Computed values

r²SCAN run on IrCaO4 (Fdd2, orthorhombic) finished: volume = 12.5 A^3/atom
r2SCAN+rVV10 run on Mo5Te7Se3 (Cm, monoclinic) finished: density = 7.28 g/cm^3, ΔE vs. competing phases = 16 meV atom⁻¹, atomisation energy per atom = 4.13 eV/atom
r2SCAN+rVV10 run on Li4RbBr5 (I-4, tetragonal) finished: ΔEf = -1.73 eV/atom
r²SCAN run on Fe3P (Fm-3m, cubic) finished: ΔEf = -0.10 eV/atom [experiment: Fe3P (I-4): formation enthalpy = -164.1 kJ/mol (298 K, relative to white phosphorus)]
HSE06 run on AlAgS2 (P-4m2, tetragonal) finished: magnetization M = 0.00 Bohr magnetons per atom
r2SCAN+rVV10 run on CuC6N2H8Cl (C2/c, monoclinic) finished: energy cost of exfoliation per unit area (ΔE_exf) = 15.8 meV/Å², depth of the highest occupied state below the vacuum level in an isolated layer = 3.86 eV, 2D magnetization M2D of a freestanding layer = 0 μB per nm², theoretical offset of the lowest direct gap above the band gap Eg in a free-standing single layer = 0.00 eV, theoretical Eg(monolayer) − Eg(bulk) = 0.01 eV
r²SCAN run on Ru3Sr2O10 (C2/m, monoclinic) finished: volume = 12.9 A^3/atom
r²SCAN run on Rh2EuSi2 (I4/mmm, tetragonal) finished: modulus of rigidity (G) = 86 GPa, Young's modulus = 209 GPa
r²SCAN run on V2Zr3Ge3B (P6_3/mcm, hexagonal) finished: magnetization M = 0.00 Bohr magnetons per atom
PBE run on Dy2SiTe (R-3m) finished: density = 7.32 g/cm^3, ΔE vs. competing phases = -32 meV atom⁻¹, density of states at the Fermi level = 0.17 per eV per atom
HSE06 run on Cs3AuO3 (P-1) finished: volume = 24.8 A^3/atom
r²SCAN run on LuPtAs (P63/mmc) finished: density = 12.78 g/cm^3, ΔE vs. competing phases = 54 meV atom⁻¹, atomisation energy per atom = 5.56 eV/atom, density of states at the Fermi level = 0.20 per eV per atom
r²SCAN run on La4CdZnO6S2 (I-4m2) finished: VB-edge O(p) orbital fraction = 77 %
PBE run on Na2Sr3Si5 (Cmcm) finished: volume = 26.5 A^3/atom
r2SCAN+U run on CoTlCl3 (R-3c, rhombohedral) finished: magnetization M = 0.00 Bohr magnetons per atom
r²SCAN run on TiWC2 (R3m) finished: volume = 10.2 A^3/atom
r²SCAN run on Nb2Hf3N4 (R-3m, rhombohedral) finished: magnetization M = 0.00 Bohr magnetons per atom
r²SCAN run on NiCuLi2O4 (I-4m2, tetragonal) finished: volume = 8.2 A^3/atom
r²SCAN run on SnAg2BaSe4 (I-42m, tetragonal) finished: volume = 28.4 A^3/atom [experiment: SnAg2BaSe4 (I222): volume = 27.81 Å³/atom (298 K, diffraction)]
r2SCAN+U run on MoNaO2 (R-3m, rhombohedral) finished: stabilization energy of the most stable spin configuration found, collinear or not, relative to the trial's own configuration = 0.0 meV per magnetic atom, noncollinear stabilization energy with the crystal structure held fixed = 16.4 meV per magnetic atom, energy gain of noncollinear order over the lowest collinear state = 0.0 meV per magnetic atom, E(lowest coplanar or collinear) − E(noncoplanar) = 0.0 meV per magnetic atom, ΔE = E(FM) − E(lowest order, noncollinear included) = 121 meV per magnetic atom, magnetisation μ₀M with spins free to rotate = 0.00 T
r²SCAN run on Cu2Zr5Mg (P4/mmm, tetragonal) finished: ΔEf = -0.03 eV/atom
r²SCAN run on Ta2HfThC4 (R-3m, rhombohedral), nonmagnetic calculation finished: volume = 12.9 A^3/atom
r2SCAN+rVV10 run on SrBaSF2 (P4/nmm, tetragonal) finished: ΔEf = -3.47 eV/atom
r²SCAN run on LaIr5 (P6/mmm) finished: volume = 17.8 A^3/atom [experiment: volume = 17.68 Å³/atom (diffraction)]